Crystal & Space group & observed & Method & Remark & top zone-centre optical mode [cm⁻¹] \\
\hline
Li2TiSiO5 & Pnma & - & r2SCAN meta-GGA & without LO-TO splitting & 1043 \\
CaGe$_4$O$_9$ & C2, #5 & - & r2SCAN meta-GGA & without LO-TO splitting & 890 \\
AgScSe2 & P212121 & - & r2SCANh & without LO-TO splitting & 271 \\
CdZnSi$_2$P$_4$ & I$\bar{4}$, #82 & - & r2SCAN meta-GGA & without LO-TO splitting & 488 \\
RbNa2CrO4 & P21/m & - & r2SCAN+U & without LO-TO splitting & 848 \\
Y$_3$GaO$_6$ & Cmc2$_1$, #36 & - & r2SCAN+rVV10 & without LO-TO splitting & 679 \\
manganese gallium selenide (MnGa$_2$Se$_4$) & I$\bar{4}$, #82 & highest zone-centre phonon 255.3 cm⁻¹ (single crystal, 295 K, polarised Raman) & r2SCAN+rVV10 & without LO-TO splitting & 252 \\
CuCd$_2$GaTe$_4$ & I$\bar{4}$2m, #121 & - & r2SCAN+rVV10 & without LO-TO splitting & 195 \\
GaSiTe & R$\bar{3}$m, #166 & - & r2SCAN+D4 & without LO-TO splitting & 464 \\
InAl$_7$N$_8$ & Cm, #8 & - & r2SCAN meta-GGA & without LO-TO splitting & 759 \\
Mo$_3$As$_2$O$_{12}$ & P2$_1$/c, #14 & - & HSE06 hybrid DFT & without LO-TO splitting & 1058 \\
Al4V2O9 & P-3c1 & - & r2SCAN+U & without LO-TO splitting & 813 \\
barium orthotellurate (Ba$_3$TeO$_6$) & R$\bar{3}$, #148 & - & r2SCANh & without LO-TO splitting & 717 \\
Na5Mg3Sb2O10 & P1 & - & r2SCAN+U & without LO-TO splitting & 642 \\
Bi$_{24}$B$_2$O$_{39}$ & P1, #1 & - & r2SCANh & without LO-TO splitting & 915 \\
CdZn2O3 & Cc & - & B3LYP & without LO-TO splitting & 522 \\
La2ZrO5 & Pnma & - & r2SCAN meta-GGA & without LO-TO splitting & 599 \\
pyrochlore gadolinium zirconate & - & - & r2SCAN meta-GGA & without LO-TO splitting & 769 \\
Bi$_{24}$Sb$_2$O$_{41}$ & P222, #16 & - & r2SCAN meta-GGA & without LO-TO splitting & 716 \\
cubic pyrochlore calcium pyrotantalate & - & - & HSE06 hybrid DFT & without LO-TO splitting & 921 \\
CaCu$_3$Sn$_4$O$_{12}$ & Im$\bar{3}$, #204 & - & r2SCAN+U & without LO-TO splitting & 696 \\
Cd$_4$ZnS$_5$ & Cmc2$_1$, #36 & - & r2SCAN meta-GGA & without LO-TO splitting & 311 \\
gallium iodate (Ga(IO$_3$)$_3$) & P6$_3$, #173 & - & r2SCAN meta-GGA & without LO-TO splitting & 833 \\
K$_4$GeSe$_4$ & P$\bar{4}$3n, #218 & - & r2SCAN+rVV10 & without LO-TO splitting & 290 \\